Computed values

SnGe2SeTe2 (Imm2), +1.2% biaxial strain in the (001) plane
functional: MACE-MPA-0 (machine-learned potential)
V/N: 28.8 Å³ per atom

ordered Mg0.5Hg0.5Se (R3m)
functional: DFT (LDA)
V/N: 26.7 Å³ per atom

Y4Sb2O (I4/mmm)
functional: DFT-PBE
remark: doubtful
V/N: 24.5 Å³ per atom

ordered Al0.5Ga0.5P (P3m1)
functional: GFN1-xTB (tight binding)
V/N: 22.0 Å³ per atom

wurtzite AlAs (P6_3mc)
functional: GFN1-xTB (tight binding)
V/N: 21.7 Å³ per atom
measured: AlAs (F-43m): volume = 22.67 Å³/atom (diffraction)

Ni3Pt2Co3 (P4mm)
functional: DFT (LDA)
V/N: 11.3 Å³ per atom

ordered RuGe0.5Si0.5 (P4/mmm)
functional: SevenNet-l3i5 (machine-learned potential)
V/N: 13.3 Å³ per atom

C (R-3m), uniaxial strain ∥ [11-20]: +1%
functional: r2SCAN+rVV10
V/N: 9.0 Å³ per atom
measured: unstrained C (Fd-3m): volume = 5.67 Å³/atom (293 K, diffraction)

LuAlO3 (Imma)
functional: PET-OMat-S (machine-learned potential)
V/N: 10.1 Å³ per atom

VLaN2Br2 (Pmm2)
functional: PBE+D3(BJ)
V/N: 20.9 Å³ per atom

SbAgSn2Bi2 (P-6m2)
functional: DFT-PBEsol
V/N: 26.4 Å³ per atom

CrMo2W3N6 (C2/m)
functional: MACE-MPA-0 (machine-learned potential)
V/N: 9.8 Å³ per atom